Computed values

Compound & Symmetry & Case & experimental value & Theory & V/N [Å³ per atom] \\
\hline
monoclinic CuLa₃O₅ & P2₁/c, No. 14 & - & - & r²SCAN & 19 \\
tetragonal Mg₃Mo & P4/nmm, No. 129 & - & - & r²SCAN & 20 \\
trigonal Al₂MnSe₅V & P3m1, No. 156 & - & - & r²SCAN & 23 \\
ReSi18(NH)9(NH2)N20 & P1 & - & - & r²SCAN & 10 \\
tetragonal FeGa₆La & P4/mmm, No. 123 & - & - & r²SCAN & 18 \\
orthorhombic LiMoO₄Si & Pnma, No. 62 & - & - & r²SCAN+U & 11 \\
tetragonal CMnV & P4/mmm, No. 123 & - & - & r²SCAN & 11 \\
orthorhombic Ir₂Mn₃RuSi₃ & Amm2, No. 38 & - & - & r²SCAN & 14 \\
orthorhombic CuMn₂S₃ & Ibam, No. 72 & - & - & r²SCAN & 20 \\
tetragonal K₄O₄Ti & P4̄2₁c, No. 114 & - & - & r²SCAN & 18 \\
orthorhombic CaMgPb & Pnma, No. 62 & - & - & r²SCAN & 28 \\
orthorhombic CaO₄Rh₂ & Pnma, No. 62 & - & volume = 10.48 Å³/atom (diffraction) & r²SCAN & 11 \\
HfZrSnO5 & Pnma & - & - & r²SCAN+rVV10 & 13 \\
tetragonal GaK₂O₄Tl & I4̄, No. 82 & - & - & r²SCAN & 17 \\
orthorhombic AsGaNi₂ & Pmn2₁, No. 31 & - & - & r²SCAN & 13 \\
orthorhombic Ge₂SSe & Pmn2₁, No. 31 & - & - & rev-vdW-DF2 & 22 \\
tetragonal AlFe₂Ga₄ & P4/mbm, No. 127 & - & - & r²SCAN & 14 \\
orthorhombic MnNa₄O₄ & Cmcm, No. 63 & - & - & r²SCAN+U & 14 \\
La2PNSe4 & P21 & - & - & r²SCAN+rVV10 & 24 \\
monoclinic HfN₃SnY & Cm, No. 8 & - & - & r²SCAN+rVV10 & 17 \\
cubic CrGe₂V & Fm3̄m, No. 225 & spin polarization neglected & - & r²SCAN & 13 \\
trigonal N₅ScW₂ & P3̄, No. 147 & - & - & r²SCAN & 15 \\
triclinic lithium rhenate(VII) & P1, No. 1 & - & LiReO4 (P-1): volume = 14.47 Å³/atom (diffraction) & r²SCAN & 17 \\
tetragonal KMnSb & P4/nmm, No. 129 & - & volume = 29.00 Å³/atom (diffraction) & r²SCAN+rVV10 & 29 \\